Calculated properties

Compound & Space group & System & experiment & Method & Remark & Result \\
\hline
ordered Ge$_{0.25}$Sn$_{0.75}$O$_{2}$ & P2/m, monoclinic & - & - & DFT-PBEsol & - & shear modulus (Hill average) 94.98 GPa; Young's modulus (Hill average) 246.0 GPa \\
orthorhombic plumbous oxide & - & ultrathin sheet, 2 layers & - & r²SCAN+D3(BJ) & - & mean electron effective mass 0.42 m_e \\
ordered In$_{0.5}$Ga$_{0.5}$P & Pmn2$_{1}$, orthorhombic & - & - & PET-OMAD-S (machine-learned potential) & - & volume 23 Å³/atom \\
(11$\bar{2}$0)-oriented ordered GaP$_{0.6}$As$_{0.4}$ surface & R3m, rhombohedral & 3.9 Å film & - & revTPSS & - & electron affinity 3.7 eV \\
(100)-oriented WAlBi surface & I4mm, tetragonal & 8.8 Å film & - & DFT-PBE & - & computed band gap 0.0 eV \\
Se (elemental selenium) & P3$_{1}$21, trigonal & Sb$_{Se}$ center, under -0.8% of biaxial strain in the (0001) plane, 1 in 27 & - & AM05 & doubtful: it includes the strain energy of another functional's geometry & substitution energy 0.0 eV \\
In$_{2}$GaAl$_{3}$N$_{6}$ & Cm, monoclinic & - & - & PBE+rVV10L & - & computed band gap 1.6 eV \\
Ta$_{2}$NbN$_{3}$ & P$\bar{6}$2c, hexagonal & - & - & DFT-PBEsol & - & density of states within about 0.4 eV of the Fermi level 0.115 states/eV per atom \\
ordered CdSe$_{0.25}$Te$_{0.75}$ & R3m, rhombohedral & vanadium dopant on a Cd site (site 1 of 4), 6.25% V & - & DFT-PBEsol & doubtful: the moment doesn't fit the electron count, so bands are partly filled on this k-mesh & net spin moment of the cell 2.805 μB; largest spin moment on one atom 2.287 μB \\
tellurium-I & - & neutral H$_{i}$ center, 27-atom cell, from the pure elements & - & DFT-PBEsol & doubtful: it includes the strain energy of another functional's geometry & formation energy 1.3 eV \\
CeCo2Si2 & I4/mmm & - & - & DFT-r2SCAN & - & density of states within about 0.4 eV of the Fermi level 1.043 states/eV per atom \\
NaZnSb (sodium zinc antimonide) & P4/nmm, tetragonal & - & volume = 24.61 Å³/atom (diffraction) & DFT (LDA) & - & volume 22 Å³/atom \\